formula  symmetry  case  method  remark  result  experiment
RaFe2(PO4)2  P21/c  -  r2SCAN+U  -  net magnetic moment μ 0.00 Bohr magnetons per atom  -
hexagonal Al4SnC4  P63mc  -  r2SCAN  -  heat of formation 0.04 eV/atom  -
monoclinic Ag2HgSiTe2Se2(100) slab  C2  -  HSE06, as a correction to r2SCAN+rVV10  -  ionization energy I from DFT-HSE06 5.16 eV; electron affinity χ of the lowest-energy surface calculated with HSE06 4.09 eV  -
trigonal Cd5Te4Se  P3m1  -  G0W0 with spin-orbit coupling  -  theoretical energy gap 1.10 eV  Cd5Te4Se (alloy, F-43m): band gap = 1.43 eV (photoluminescence)
rhombohedral Zr8C5  R-3m  -  r2SCAN  −1.22 eV on another face  E_ads(H) from r2SCAN -1.52 eV  -
monoclinic HgZn2Se3  Cc  neutral vacancy on the Zn sublattice (V_Zn)  r2SCAN+rVV10  -  vacancy-induced Δμ_tot 0.00 μ_B  -
orthorhombic Zn3(AsO4)(BO3)  Pna21  -  r2SCAN  -  calculated density 4.94 g/cm^3; formation energy with respect to competing phases 22 meV per atom; crystal binding energy relative to isolated atoms 4.55 eV/atom  -
tetragonal Ti2WO6  P42/mnm  -  r2SCAN  -  shear modulus G 105 GPa; tensile modulus 275 GPa  -
orthorhombic Ag2HgGeSe4  Pmn21  -  r2SCAN+rVV10  -  net magnetic moment μ 0.00 Bohr magnetons per atom  -
Sr4Ti3O10  I4/mmm  -  G0W0 with spin-orbit coupling  -  theoretical energy gap 3.71 eV  Sr4Ti3O10 (I4/mmm): band gap = 3.39 eV (film, 49.3 nm, in the basal plane, ellipsometry and reflectivity)
K16Na16(TeSeO2)(TeO3)15  P1  -  r2SCAN  -  V/N 19.1 Å3/atom  -
orthorhombic CaHf2N3  Pnma  -  r2SCAN  -  net magnetic moment μ 0.00 Bohr magnetons per atom  -
Cd2Zn2TeSe3  C2  -  r2SCAN  -  bulk elastic modulus 54 GPa  -
tetragonal Mg2ZrCu  P4/mmm  -  r2SCAN  -  net magnetic moment μ 0.00 Bohr magnetons per atom  -
orthorhombic SrPtZn  Cmcm  -  r2SCAN  -  shear modulus G 31 GPa; tensile modulus 81 GPa  -
tetragonal Zr2Pd3Cu  P4mm  -  r2SCAN  -  V/N 16.8 Å3/atom  -